Calculated properties

In<sub>2</sub>PAs (Pmn2<sub>1</sub>) | DFT-PBEsol | volume 26.8 Å3/atom
ZrTiN<sub>2</sub> (P4/mmm), -2.4% biaxial strain in the (001) plane | LAK | volume 10.8 Å3/atom
SnMoSe<sub>4</sub> (P3m1), at 4 GPa | rev-vdW-DF2 | volume 21.5 Å3/atom
Sr<sub>2</sub>PbTiO<sub>6</sub> (P4/mmm) | AM05 | volume 13.7 Å3/atom
SiGe<sub>5</sub>Sb<sub>8</sub> (Pm) | DFT-PBEsol | volume 29.6 Å3/atom
ScGaSb2 (R-3m) | optB88-vdW | volume 25.4 Å3/atom
Sn<sub>2</sub>ZrTiO<sub>6</sub> (Amm2) | RPBE | volume 15.4 Å3/atom
A-type Lu2O3 (P-3m1) | MACE-MPA-0 (machine-learned potential) | volume 12.7 Å3/atom; vs measured: Lu2O3 (I213): volume = 14.02 Å³/atom (diffraction)
GeBiSb<sub>3</sub>S<sub>7</sub> (P3m1) | DFT (LDA) | volume 22.4 Å3/atom
ψ-Au<sub>3</sub>In<sub>2</sub> | DFT-r2SCAN | volume 21.2 Å3/atom
ZrTeSe (P3m1) | PBE+D3(BJ) | volume 26.2 Å3/atom
BaSnO<sub>2</sub>S (P4/mmm), at 4 GPa | DFT-r2SCAN | volume 17.4 Å3/atom
Zn<sub>4</sub>S<sub>3</sub>Se (P3m1) | DFT-PBEsol | volume 20.0 Å3/atom
BiInSe<sub>2</sub>Te (R3m) | DFT (LDA) | volume 27.7 Å3/atom
Ta<sub>2</sub>Co<sub>3</sub>Ge (P6<sub>3</sub>/mmc) | DFT-PBE | volume 13.2 Å3/atom
AgIn<sub>2</sub>Au (Cmmm) | DFT (LDA) | volume 20.0 Å3/atom